Computed values

Crystal  Space group  System  Functional  Remark  Volume [Å3/atom]  lab value
Nb3Sc  P2/m  -1% uniaxial strain along [100]  PET-OMat-S (machine-learned potential)  -  19.2  -
AlGaAsSb  R3m  -  DFT-PBE  -  27.1  -
PdCa4O6  R-3c  -  MACE-MPA-0 (machine-learned potential)  -  13.1  -
Mg4NSbI2  I-4m2  -  DFT (LDA)  -  23.3  -
w-aluminum nitride  -  -  MEAM (force field)  -  10.4  volume = 10.43 Å³/atom (diffraction)
LaYNb2O8  C2  -1.5% uniaxial strain along [010]  DFT-PBE  -  13.3  -
PtSi  Pm-3m  -  DFT-PBE  -  14.6  PtSi (Pnma): volume = 14.95 Å³/atom (diffraction)
Bi3Eu  P4/mmm  -  PET-OMat-S (machine-learned potential)  -  31.8  -
KScSn2O6  Amm2  -  MACE-MPA-0+D3(BJ) (machine-learned potential)  -  13.6  -
InKTe2  I4/mcm  -  PET-MAD-S 1.6 (machine-learned potential)  -  35.0  volume = 33.53 Å³/atom (diffraction)
NbVC2  P-6m2  -  MACE-MPA-0 (machine-learned potential)  -  10.4  -
VWZr2N4  Cm  -  rev-vdW-DF2  -  11.0  -
SrLi2GeS4  I-42m  -0.8% biaxial strain in the (001) plane  PET-MAD-S 1.6 (machine-learned potential)  -  20.9  unstrained SrLi2GeS4 (I-42m): volume = 20.73 Å³/atom (293 K, diffraction)
SnTi2  P6_3/mmc  at 5 GPa  DFT-PBE  -  17.9  SnTi2 (P63/mmc) at ambient pressure: volume = 17.81 Å³/atom (diffraction)
Cu6AgCo  P4/mmm  -1% biaxial strain in the (001) plane  EAM (force field)  -  12.6  -
MnFe2  I4/mmm  -  MACE-MPA-0 (machine-learned potential)  -  10.9  -
Sn2ZnCuO6  R3  -  DFT-PBE  -  11.9  -
Zn2Cd2MgTe5  Imm2  +1% biaxial strain in the (001) plane  PET-OMAD-S (machine-learned potential)  -  31.7  -
AlMg  Imma  -  EAM (force field)  -  19.2  -
TaSi5C6  Pm  -  DFT-PBE  -  11.2  -
CdMgTe2  P3m1  -  DFT-PBEsol  -  33.6  -
HfW3Mo2N6  C2/m  -  SevenNet-l3i5 (machine-learned potential)  -  10.5  -
NbTaC2  P-6  -  PET-OMat-S (machine-learned potential)  -  12.4  -
CdCl2-type NiCl2  R-3m  -  PBE+D3(BJ)  -  19.5  volume = 20.31 Å³/atom (diffraction)
tin triphosphide  R-3m  +4.5% uniaxial strain along [0001]  DFT-PBEsol  -  20.7  unstrained SnP3 (R-3m): volume = 20.65 Å³/atom (diffraction)
HgCd2Te3  C222  +1% biaxial strain in the (001) plane  PET-OMAD-S (machine-learned potential)  -  34.6  -
AlFe2B2  Cmmm  +0.8% biaxial strain in the (001) plane  DFT-PBE  -  9.3  unstrained AlFe2B2 (Cmmm): volume = 9.28 Å³/atom (diffraction)
GaInN2  P3m1  -  CHGNet 0.3.0 (machine-learned potential)  -  13.8  -
NbTa2TiC4  Cm  +3% biaxial strain in the (010) plane  DFT-PBEsol  -  11.2  -
Mn3PrC2  P6/mmm  -  DFT-PBE  doubtful  10.8  -
Zn2CdS3  P3m1  -  PET-OMAD-S (machine-learned potential)  -  21.0  -
Ta2LiKO6  R3  +0.75% biaxial strain in the (0001) plane  SevenNet-l3i5 (machine-learned potential)  doubtful  13.0  -